{"formula": "SnHfS4", "sg": "C2/m, no. 12", "case": "two-dimensional structure, 1-layer", "xc": "GGA-PBEsol", "ionization potential [eV]": 6.39}
{"formula": "Mo2WS6", "sg": "Cm, no. 8", "case": "two-dimensional structure, 1-layer", "xc": "PBE+D3(BJ)", "ionization potential [eV]": 5.82}
{"formula": "GaIn2PAs2(0 1 0) slab", "sg": "Imm2, no. 44", "case": "slab thickness = 4.2 Å", "xc": "PBE+D3", "computed electronic band gap [eV]": 1.11}
{"formula": "CaC2-type BaO2(0 0 1) slab", "case": "slab thickness = 13.7 Å", "xc": "HSE06@PBE", "electron affinity χ [eV]": 1.69}
{"formula": "Li2ScBiS4", "sg": "C2/m", "case": "(010) surface, 7.6 Å film", "xc": "PET-OMat-S+D3(BJ) (machine-learned potential)", "surface energy [J/m2]": 0.81}
{"formula": "hexagonal MoSi2(0001) slab", "case": "slab thickness = 6.6 Å", "xc": "r²SCAN", "average nearest-neighbor distance [Å]": 2.512, "separation of the film's two opposite outermost atomic planes [Å]": 4.446, "shortest nearest-neighbor distance [Å]": 2.454}
{"formula": "chalcopyrite CuInSe2", "sg": "I-42d", "case": "neutral Cu-on-In antisite, 32-atom cell", "xc": "GGA-PBEsol", "average outward breathing displacement of the defect's nearest neighbours [Å]": -0.200, "maximum host-atom displacement [Å]": 0.206}
{"formula": "zinc-blende CdO(1 1 0) slab", "case": "slab thickness = 10.8 Å", "xc": "rSCAN", "ionization potential [eV]": 5.93}
{"formula": "Fe4ZrHf", "sg": "P-6m2, no. 187", "xc": "GGA-PBEsol", "unit-cell parameter a [Å]": 4.877, "unit-cell parameter c [Å]": 7.953, "calculated density [g/cm3]": 9.995, "average nearest-neighbor distance [Å]": 2.570, "average distance between Hf and its 16 nearest neighbours [Å]": 2.889}
{"formula": "CoFe4(1 0 0) slab", "sg": "C2/m, no. 12", "case": "slab thickness = 10.4 Å", "xc": "GGA-PBEsol", "remark": "doubtful", "workfunction [eV]": 4.66}
{"formula": "wurtzite AlP(10-10) slab", "case": "slab thickness = 10.0 Å", "xc": "r2SCAN+D4", "surface energy [J/m2]": 1.03}
{"formula": "Pb4SnS2Se3", "sg": "R-3m", "xc": "SevenNet-0 (machine-learned potential)", "ΔH_f [eV atom⁻¹]": -0.53}
{"formula": "LiAg3O2", "sg": "Ibam", "xc": "GGA-PBEsol", "computed electronic band gap [eV]": 0.73}
{"formula": "Si2CGe", "sg": "P63mc, no. 186", "case": "neutral Si vacancy defect (Vac_Si) (3-fold site), 32 atoms per supercell", "xc": "GGA-PBEsol", "average outward breathing displacement of the defect's nearest neighbours [Å]": 0.068, "maximum host-atom displacement [Å]": 1.912}
{"formula": "Mg6SiGe2(0 0 1) slab", "sg": "Immm, no. 71", "case": "slab thickness = 13.5 Å", "xc": "GGA-PBEsol", "ionization potential [eV]": 3.92}
{"formula": "Al2LaGe2", "sg": "P-3m1, no. 164", "case": "In substitutional on Ge (In_Ge), 1 out of 12", "xc": "optB86b-vdW", "density of electronic states g(E) within roughly 0.4 eV on either side of the Fermi level [states/eV per atom]": 0.361}
{"formula": "shandite Pb2Ni3S2", "case": "neutral Pb vacancy defect (Vac_Pb) (6-fold site), vs. pure elements, 28 atoms/cell", "xc": "r²SCAN", "energy of formation [eV]": 1.61}
{"formula": "HfTaC2", "sg": "P4/mmm", "case": "(110) surface, 11.3 Å film", "xc": "GGA-PBEsol", "computed electronic band gap [eV]": 0.00}
{"formula": "pseudobrookite-type Ti3O5(0 0 1) slab", "case": "slab thickness = 4.9 Å", "xc": "SevenNet-0 (machine-learned potential)", "surface energy [J/m2]": 0.94}
{"formula": "beta-H2NiO2", "xc": "rev-vdW-DF2", "harmonic mean of the directional hole effective masses [mₑ]": 1.323, "largest atomic spin magnetic moment [μB]": 1.587, "experimental value": "ordered moment = 2 μB (beta, brucite type, powder, for Ni, neutron diffraction)"}
{"formula": "1T-SnS2", "case": "two-dimensional structure, 4-layer", "xc": "HSE03", "electron affinity χ [eV]": 5.05, "experimental value": "SnS2 (P-3m1): electron affinity = 4.24 eV"}
{"formula": "Sn4Pt(0 0 1) slab", "sg": "Ccce, no. 68", "case": "slab thickness = 12.8 Å", "xc": "GGA-PBEsol", "density of electronic states g(E) within roughly 0.2 eV on either side of the Fermi level [states/eV per atom]": 0.476}
{"formula": "CuIrBeLi(1 1 0) slab", "sg": "F-43m, no. 216", "case": "slab thickness = 3.9 Å", "xc": "r²SCAN", "workfunction [eV]": 3.82}
{"formula": "MoO3", "sg": "Pm-3m", "xc": "GGA-PBE", "volume per atom [Å^3/atom]": 13.9, "experimental value": "MoO3 (Pnma): volume = 12.69 Å³/atom (diffraction)"}
{"formula": "SnGaSrH", "sg": "P3m1, no. 156", "case": "P substitutional on Sn (P_Sn), 1 out of 9", "xc": "GGA-PBE", "unit-cell parameter a [Å]": 4.474, "unit-cell parameter c [Å]": 5.120, "⟨d⟩ from the doped site to its 3 NNs [Å]": 2.507, "ΔV/V (per-atom volumes) [%]": -1.644}
{"formula": "rock-salt BaO", "sg": "Fm-3m", "case": "(001) surface, 8.2 Å film", "xc": "GGA-PBEsol", "ionization potential [eV]": 3.11, "experimental value": "BaO (Fm-3m): ionisation energy = 5 eV (photoemission threshold)"}
{"formula": "Al5P4As", "sg": "R3m", "case": "(11-20) surface, 5.9 Å film", "xc": "DFT-LDA", "ionization potential [eV]": 5.59}
{"formula": "Ge7C(11-20) slab", "sg": "P3m1, no. 156", "case": "slab thickness = 3.8 Å", "xc": "r²SCAN", "ionization potential [eV]": 4.92}
{"formula": "bcc In(1 1 1) slab", "case": "slab thickness = 8.8 Å", "xc": "GGA-PBE", "average nearest-neighbor distance [Å]": 3.237, "separation of the film's two opposite outermost atomic planes [Å]": 7.323, "shortest nearest-neighbor distance [Å]": 3.205}
{"formula": "Mg2SSe", "sg": "R3m, no. 160", "case": "Cl substitutional on Se (Cl_Se) (site 1 of 2), 1 out of 8", "xc": "r²SCAN", "remark": "doubtful", "substitution energy [eV]": 1.71}
{"formula": "hcp Cd", "xc": "GGA-PBE", "density of electronic states g(E) within roughly 0.4 eV on either side of the Fermi level [states/eV per atom]": 0.237}
{"formula": "MgGeCS", "sg": "Pmm2, no. 25", "case": "neutral S vacancy defect (Vac_S), vs. pure elements, 32 atoms/cell", "xc": "GGA-PBEsol", "energy of formation [eV]": 2.60}